{"compound": "Ge₅C₃", "space_group": "P4̄3m, cubic", "method": "DFT-PBEsol", "remark": "without LO-TO splitting", "top optical phonon [cm-1]": 607}
{"compound": "HfZr₂SiO₈", "space_group": "C2/m, monoclinic", "system": "uniaxially strained by -2% along [100]", "method": "DFT-PBEsol", "remark": "without LO-TO splitting", "top optical phonon [cm-1]": 814}
{"compound": "rutile SnO₂", "space_group": "P4₂/mnm, tetragonal", "method": "rigid-ion Morse (force field)", "remark": "without LO-TO splitting", "top optical phonon [cm-1]": 857, "experimental value": "highest zone-centre phonon 776 cm⁻¹ (rutile, single crystal, B2g, Raman)"}
{"compound": "WHfCAl", "space_group": "R3m, rhombohedral", "system": "cell parameters taken from WTiCAl", "method": "DFT-PBE", "remark": "without LO-TO splitting", "top optical phonon [cm-1]": 722}
{"compound": "InAlAsSb", "space_group": "P3m1", "system": "+0.75% biaxial strain in the (10-10) plane", "method": "DFT (LDA)", "remark": "without LO-TO splitting", "top optical phonon [cm-1]": 340}
{"compound": "wurtzite AlN", "space_group": "P6₃mc, hexagonal", "system": "biaxially strained by -0.75% in the (0001) plane", "method": "DFT-PBEsol", "remark": "without LO-TO splitting", "top optical phonon [cm-1]": 722, "experimental value": "AlN (F-43m): highest zone-centre phonon 646 cm⁻¹ (film, infrared spectroscopic ellipsometry)"}
{"compound": "FeAs", "space_group": "P63/mmc", "system": "on the lattice of FeSb", "method": "DFT-PBEsol", "remark": "without LO-TO splitting", "top optical phonon [cm-1]": 192}
{"compound": "ordered Hg₀.₅Zn₀.₅Se", "space_group": "R3m, rhombohedral", "method": "PET-OMat-S (machine-learned potential)", "remark": "without LO-TO splitting", "top optical phonon [cm-1]": 194}
{"compound": "Bi₄As", "space_group": "I4/mmm, tetragonal", "method": "MACE-MPA-0 (machine-learned potential)", "remark": "doubtful: it relaxed to a cell whose proportions differ from the given one's by over 8%; without LO-TO splitting", "top optical phonon [cm-1]": 72}
{"compound": "TiSi", "space_group": "Cmmm, orthorhombic", "system": "biaxially strained by -0.5% in the (010) plane", "method": "optB86b-vdW", "remark": "without LO-TO splitting", "top optical phonon [cm-1]": 363}
{"compound": "ordered PbSe₀.₅Te₀.₅", "space_group": "P4mm, tetragonal", "system": "uniaxially strained by -1% along [001]", "method": "DFT (LDA)", "remark": "without LO-TO splitting", "top optical phonon [cm-1]": 108}
{"compound": "InAlSe3", "space_group": "R32", "method": "MACE-MPA-0+D3(BJ) (machine-learned potential)", "remark": "without LO-TO splitting", "top optical phonon [cm-1]": 271}
{"compound": "greenockite (CdS)", "system": "biaxially strained by +2% in the (101̄0) plane", "method": "vdW-DF-cx", "remark": "without LO-TO splitting", "top optical phonon [cm-1]": 289, "experimental value": "CdS (F-43m): highest zone-centre phonon 246 cm⁻¹ (film, 4.1 nm, 100 K, in situ resonant Raman)"}
{"compound": "ordered Ge₀.₇₅Si₀.₂₅", "space_group": "P3̄m1, trigonal", "system": "uniaxially strained by -0.8% along [0001]", "method": "RPBE", "remark": "without LO-TO splitting", "top optical phonon [cm-1]": 377}
{"compound": "LaTaO₂Te₂", "space_group": "R3̄m, rhombohedral", "method": "SevenNet-l3i5 (machine-learned potential)", "remark": "without LO-TO splitting", "top optical phonon [cm-1]": 634}
{"compound": "Mn3Ge", "space_group": "Pm-3m", "method": "DFT-PBEsol", "remark": "without LO-TO splitting", "top optical phonon [cm-1]": 306}
{"compound": "Zn4SSeTe2", "space_group": "P3m1", "method": "MACE-MPA-0 (machine-learned potential)", "remark": "without LO-TO splitting", "top optical phonon [cm-1]": 276}
{"compound": "graphite (C)", "space_group": "P6₃/mmc, hexagonal", "system": "biaxially strained by +1% in the (0001) plane", "method": "GFN1-xTB (tight binding)", "remark": "without LO-TO splitting", "top optical phonon [cm-1]": 1365, "experimental value": "unstrained C (hexagonal graphite, P63/mmc): highest zone-centre phonon 1588 cm⁻¹ (infrared spectroscopy)"}
{"compound": "In3Al4NAs6", "space_group": "R3m", "method": "PET-OMAD-S+D3(BJ) (machine-learned potential)", "remark": "without LO-TO splitting", "top optical phonon [cm-1]": 526}
{"compound": "ordered AgCl₀.₅I₀.₅", "space_group": "P3m1, trigonal", "method": "GFN1-xTB (tight binding)", "remark": "without LO-TO splitting", "top optical phonon [cm-1]": 192}
{"compound": "Ba₂ZnN₂", "space_group": "I4/mmm, tetragonal", "system": "biaxially strained by -2% in the (100) plane", "method": "MACE-MPA-0 (machine-learned potential)", "remark": "without LO-TO splitting", "top optical phonon [cm-1]": 670}
{"compound": "TaCo₂", "space_group": "Fd3̄m, cubic", "method": "PET-OMat-S (machine-learned potential)", "remark": "without LO-TO splitting", "top optical phonon [cm-1]": 357}
{"compound": "cubic perovskite CsCdF3", "space_group": "Pm-3m", "method": "BLYP", "remark": "without LO-TO splitting", "top optical phonon [cm-1]": 337}
{"compound": "Ca₂BiNbO₆", "space_group": "Amm2, orthorhombic", "method": "SevenNet-0+D3(BJ) (machine-learned potential)", "remark": "without LO-TO splitting", "top optical phonon [cm-1]": 818}